First-principles data

Formula	Symmetry	System	observed	Method	Result
Ga₂AlPAs₂	No. 119	-	-	DFT (PBEsol)	computed largest energy gap near the Fermi level 1.274 eV; computed HOMO-LUMO gap 1.274 eV
Li8P2BrCl	P2/m	-	-	r2SCAN+D3(BJ)	computed largest energy gap near the Fermi level 1.228 eV; computed HOMO-LUMO gap 1.228 eV
ringwoodite (Mg₂SiO₄)	-	Sb atom occupying a Si lattice site (Sb_Si), 1 in every 4 substituted	undoped Mg2SiO4 (forsterite, Pnma): band gap 7.8 eV	HSEsol	computed largest energy gap near the Fermi level 2.869 eV; computed HOMO-LUMO gap 0.000 eV
InN	-	Eu atom occupying an In lattice site (Eu_In), with 25% europium	undoped InN (wurtzite, P63mc): band gap 0.7 eV (298 K, approximate)	HSE06 hybrid DFT	computed largest energy gap near the Fermi level 1.123 eV; computed HOMO-LUMO gap 1.123 eV; total spin moment ms of the cell 6 μB; maximum spin magnetic moment on a single atom 5.957 μB
Ge₂Si	No. 119	Sb atom occupying a Ge lattice site (Sb_Ge) (next to 4 Si), with 25% antimony	-	DFT (PBEsol)	computed largest energy gap near the Fermi level 0.350 eV; computed HOMO-LUMO gap 0.000 eV
SnSi₄Ge₅	No. 44	-	-	HSE06 hybrid DFT	computed largest energy gap near the Fermi level 0.686 eV; computed HOMO-LUMO gap 0.686 eV
WMo3S2Se6	Cm	-	-	HSE06 hybrid DFT	computed largest energy gap near the Fermi level 1.237 eV; computed HOMO-LUMO gap 1.237 eV
Sn₃SiO₈	No. 65	-	-	HSE06+D3(BJ)	computed largest energy gap near the Fermi level 2.783 eV; computed HOMO-LUMO gap 2.783 eV
In2Ga2SSe3	P3m1	Sn substituting for Ga (next to 1 Ga and 3 Se), 1 in 8	-	PBE+D3(BJ)	computed largest energy gap near the Fermi level 0.264 eV; computed HOMO-LUMO gap 0.000 eV
pre-perovskite PbTiO₃	-	vanadium atom occupying a Ti lattice site, with 12.5% vanadium	-	r2SCAN meta-GGA	computed largest energy gap near the Fermi level 1.549 eV; computed HOMO-LUMO gap 1.117 eV
BaMg₂Bi₂	No. 164	Sn atom occupying a Bi lattice site (Sn_Bi), with 16.7% tin	-	DFT (PBEsol)	computed largest energy gap near the Fermi level 0.572 eV; computed HOMO-LUMO gap 0.000 eV
Sn2TiGeSe8	P-4	In substituting for Sn, 1 in 4	-	DFT (PBE)	computed largest energy gap near the Fermi level 0.932 eV; computed HOMO-LUMO gap 0.000 eV
chalcopyrite AgAlS₂	-	-	band gap 3.13 eV (single crystal, room-temperature gap)	PBE0	computed largest energy gap near the Fermi level 3.822 eV; computed HOMO-LUMO gap 3.822 eV
LuScTa₂O₈	No. 3	Mo atom occupying a Ta lattice site (Mo_Ta) (site 1 of 2), 1 in every 4 substituted	-	HSE06 hybrid DFT	computed largest energy gap near the Fermi level 2.147 eV; computed HOMO-LUMO gap 2.102 eV; total spin moment ms of the cell 1 μB; maximum spin magnetic moment on a single atom 0.836 μB
BiSbTe₃	-	neutral Te-on-Bi antisite defect (Te_Bi) in a sheet, 35-atom supercell	-	DFT-LDA	computed largest energy gap near the Fermi level 0.553 eV; computed HOMO-LUMO gap 0.000 eV
Be₄TeO₇	No. 216	neutral O monovacancy (V_O) (4-fold site), 48-atom supercell	-	HSE06@PBE	computed largest energy gap near the Fermi level 2.345 eV; computed HOMO-LUMO gap 0.869 eV
zinc-blende AlP	No. 216	-	band gap 2.45 eV (300 K, indirect)	HSE06 hybrid DFT	computed largest energy gap near the Fermi level 2.294 eV; computed HOMO-LUMO gap 2.294 eV
MgZn3O4	P3m1	Al substituting for Zn (site 2 of 3), under -2% of biaxial strain in the (0001) plane, 1 in 12	Mg0.25Zn0.75O (alloy, wurtzite, P63mc): band gap 3.8 eV (film, 300 K, optical absorption)	DFT (PBE)	computed largest energy gap near the Fermi level 1.388 eV; computed HOMO-LUMO gap 0.000 eV
In₃Al₂P₃As₂	No. 8	neutral In monovacancy (V_In) (site 1 of 3), 30-atom supercell	-	DFT (PBEsol)	computed largest energy gap near the Fermi level 0.510 eV; computed HOMO-LUMO gap 0.000 eV
orthorhombic SiSe2	Ibam	neutral Si vacancy, 36-atom cell	undoped SiSe2 (phase not stated): band gap 2.4 eV	HSE06@PBE	computed largest energy gap near the Fermi level 2.166 eV; computed HOMO-LUMO gap 2.166 eV
beta-GaAlO₃	No. 12	Mg atom occupying a Ga lattice site (Mg_Ga), with 16.7% magnesium	GaAlO3 (alloy, R-3c): band gap 6.45 eV (film, XPS energy-loss onset)	PBE+D3	computed largest energy gap near the Fermi level 2.987 eV; computed HOMO-LUMO gap 0.000 eV
quartz-type GeO₂	-	-	band gap 6.6 eV (hexagonal, quartz type)	r2SCAN+D3(BJ)-ATM	computed largest energy gap near the Fermi level 4.243 eV; computed HOMO-LUMO gap 4.243 eV
GeSi₂N₄	No. 122	-	-	revTPSS	computed largest energy gap near the Fermi level 3.149 eV; computed HOMO-LUMO gap 3.149 eV
CdZn4Se5	Cm	neutral Se vacancy (site 3 of 5), 30-atom cell	Cd0.2Zn0.8Se (alloy, zincblende, F-43m): band gap 2.37 eV (film, 300 K, spectroscopic ellipsometry)	HSE06@PBE	computed largest energy gap near the Fermi level 1.950 eV; computed HOMO-LUMO gap 1.950 eV